Simulation summary

crystal	space group	case	theory	remark	atomic volume [A^3/atom]	expt.
MgScAuPt	P4mm	-	PET-MAD-S 1.6 (machine-learned potential)	-	17.8	-
Ti6PdPt	Pm-3	+2.25% biaxial strain in the (110) plane	PBEsol	-	15.8	-
Ca2PtSn	P4/mmm	-	OFR2	-	23.8	-
ErCoCu	Imma	-	HSE06	doubtful: it relaxed to a cell whose proportions differ from the given one's by over 8%	16.9	-
NiCuAg3	Cm	at 16 GPa	AM05	-	13.1	-
La2Pt4ZnAg3	C222	-	SevenNet-l3i5 (machine-learned potential)	-	20.8	-
SnPt3O8	C2/m	-	WC	-	11.1	-
zirconium triselenide	P2_1/m	ε_biax = -3% in the (001) plane	HSE06+D3(BJ)	-	21.4	unstrained ZrSe3 (P21/m): volume 23.89 Å³/atom (diffraction)
RuCuP	F-43m	-	HSE06	-	13.3	-
Ca2AuO2Br	R-3m	-	SevenNet-0 (machine-learned potential)	-	20.7	-
scandium digermanide	Cmcm	-	r²SCAN+D3(BJ)	-	18.0	-
LiSc2NbO6	R3	ε_biax = +1.5% in the (0001) plane	PBEsol0+SOC	-	11.5	-
Ga2Al3As5	I-4m2	-	GFN1-xTB (tight binding)	-	22.6	-
In2Ga3As4Sb	R3m	+1% biaxial strain in the (0001) plane	GFN1-xTB (tight binding)	-	26.3	-
YGa3Al2N6	P-4m2	-	r2SCAN	-	12.0	-
AuAlS2	C2/c	ε_biax = -1.5% in the (001) plane	PBEsol	-	18.3	-
Ca4NBiTe	Cmcm	-	r²SCAN+rVV10	-	26.2	-
In3AlP3As	Amm2	-	MS0	-	25.1	-
Ti3MoGe2	P-3m1	-	PBEsol	-	15.0	-
Ba3Pb3Sr2Ta4O18	P-6	-	SevenNet-0 (machine-learned potential)	-	16.8	-
MgRhSi	P-62m	-	PBEsol	-	15.0	-
BaCaAu2	P4/mmm	-	r2SCAN	-	27.5	-
HfTi2SiO8	Cmm2	at 1.5 GPa	r²SCAN+D3(BJ)-ATM	-	10.1	-
AgIr7	P4/mmm	-	HSE12s+SOC	-	14.4	-
GaAl2As2Sb	Imm2	ε_biax = +3.6% in the (010) plane	r2SCAN	-	26.2	-
davemaoite (monocalcium silicate)	Pm-3m	+1% [001] uniaxial strain	PBEsol	-	9.2	unstrained CaSiO3 (P-1): volume 12.18 Å³/atom (diffraction)
AgSn4	Ccce	-	PBEsol	-	25.0	-
SrMgAg2Si2	C2/m	-	PBEsol	-	20.1	-
Sr3Al2As4	C2/c	-	MACE-MPA-0 (machine-learned potential)	-	27.2	-
BaSrPd2Zn2	P-3m1	-	HSE06	-	25.9	-
fluorite-type LaH2	Fm-3m	-	LAK	-	15.7	volume 15.17 Å³/atom (diffraction)
zinc-blende ZnSe	F-43m	+2.25% [110] uniaxial strain	r2SCAN	-	22.9	unstrained ZnSe (F-43m): volume 22.76 Å³/atom (diffraction)